Sc4ZrN4 (I4/m) by r2SCAN, quasi-harmonic to first order → α_V/3 at 300 K (r2SCAN) 7.2 ppm/K, mean α_L (r²SCAN, 300–1000 K) 8.5 ppm/K, average Grüneisen parameter at 300 K (r2SCAN) 1.45, r2SCAN thermal pressure coefficient at 300 K 3.68 MPa/K
AgCu2PSe4 (I-42m) by r2SCAN, quasi-harmonic to first order → α_V/3 at 300 K (r2SCAN) 10.1 ppm/K, mean α_L (r²SCAN, 300–1000 K) 10.8 ppm/K, average Grüneisen parameter at 300 K (r2SCAN) 1.09, r2SCAN thermal pressure coefficient at 300 K 1.95 MPa/K, r2SCAN lattice thermal expansion coefficient (1/a)(da/dT) at 300 K 16.9 ppm/K, linear thermal expansion coefficient along the b axis at 300 K (r2SCAN) 16.9 ppm/K
weberite Ca2Sb2O7 by r2SCAN, quasi-harmonic to first order → α_V/3 at 300 K (r2SCAN) 7.52 ppm/K, mean α_L (r²SCAN, 300–1000 K) 8.9 ppm/K, average Grüneisen parameter at 300 K (r2SCAN) 1.39, r2SCAN thermal pressure coefficient at 300 K 3.42 MPa/K; vs observed: linear thermal expansion coefficient 9.07 10⁻⁶/K (298 to 1273 K, in situ high-temperature powder X-ray diffraction)
Sc2Ni3 (Cmce) by r2SCAN, quasi-harmonic to first order → α_V/3 at 300 K (r2SCAN) 11.77 ppm/K, mean α_L (r²SCAN, 300–1000 K) 12.5 ppm/K, average Grüneisen parameter at 300 K (r2SCAN) 1.69, r2SCAN thermal pressure coefficient at 300 K 4.46 MPa/K
Ge8Te7S (R3m, no. 160) by r2SCAN+rVV10, quasi-harmonic to first order → α_V/3 at 300 K (r2SCAN) 13.6 ppm/K, mean α_L (r²SCAN, 300–1000 K) 13.7 ppm/K, average Grüneisen parameter at 300 K (r2SCAN) 0.94, r2SCAN thermal pressure coefficient at 300 K 1.43 MPa/K
Al2Ni6Zr3 (Im-3m, no. 229) by r2SCAN, quasi-harmonic to first order → α_V/3 at 300 K (r2SCAN) 10.5 ppm/K, mean α_L (r²SCAN, 300–1000 K) 11.4 ppm/K, average Grüneisen parameter at 300 K (r2SCAN) 1.76, r2SCAN thermal pressure coefficient at 300 K 4.80 MPa/K
ZrFe4Al (F-43m) by r2SCAN, quasi-harmonic to first order → α_V/3 at 300 K (r2SCAN) 17.23 ppm/K, mean α_L (r²SCAN, 300–1000 K) 19.0 ppm/K, average Grüneisen parameter at 300 K (r2SCAN) 2.16, r2SCAN thermal pressure coefficient at 300 K 6.11 MPa/K
ScYSrTe4 (Pnma, no. 62) by r2SCAN, quasi-harmonic to first order → α_V/3 at 300 K (r2SCAN) 13.2 ppm/K, mean α_L (r²SCAN, 300–1000 K) 13.4 ppm/K, average Grüneisen parameter at 300 K (r2SCAN) 1.442, r2SCAN thermal pressure coefficient at 300 K 1.76 MPa/K
Cr4GaAlC2 (P-6m2) by r2SCAN, quasi-harmonic to first order → α_V/3 at 300 K (r2SCAN) 10.2 ppm/K, mean α_L (r²SCAN, 300–1000 K) 11.96 ppm/K, average Grüneisen parameter at 300 K (r2SCAN) 1.60, r2SCAN thermal pressure coefficient at 300 K 4.71 MPa/K
MgTi3N4 (Cmmm) by r2SCAN, quasi-harmonic to first order → α_V/3 at 300 K (r2SCAN) 8.0 ppm/K, mean α_L (r²SCAN, 300–1000 K) 9.76 ppm/K, average Grüneisen parameter at 300 K (r2SCAN) 1.90, r2SCAN thermal pressure coefficient at 300 K 6.01 MPa/K
SnAgGd (P63mc, no. 186) by r2SCAN, quasi-harmonic to first order → α_V/3 at 300 K (r2SCAN) 13.3 ppm/K, mean α_L (r²SCAN, 300–1000 K) 13.5 ppm/K, average Grüneisen parameter at 300 K (r2SCAN) 1.74, r2SCAN thermal pressure coefficient at 300 K 2.90 MPa/K
zinc-blende MgTe by r2SCAN+rVV10, quasi-harmonic to first order → α_V/3 at 300 K (r2SCAN) 5.2 ppm/K, mean α_L (r²SCAN, 300–1000 K) 5.9 ppm/K, average Grüneisen parameter at 300 K from dispersion-corrected r2SCAN 0.515, r2SCAN thermal pressure coefficient at 300 K 0.60 MPa/K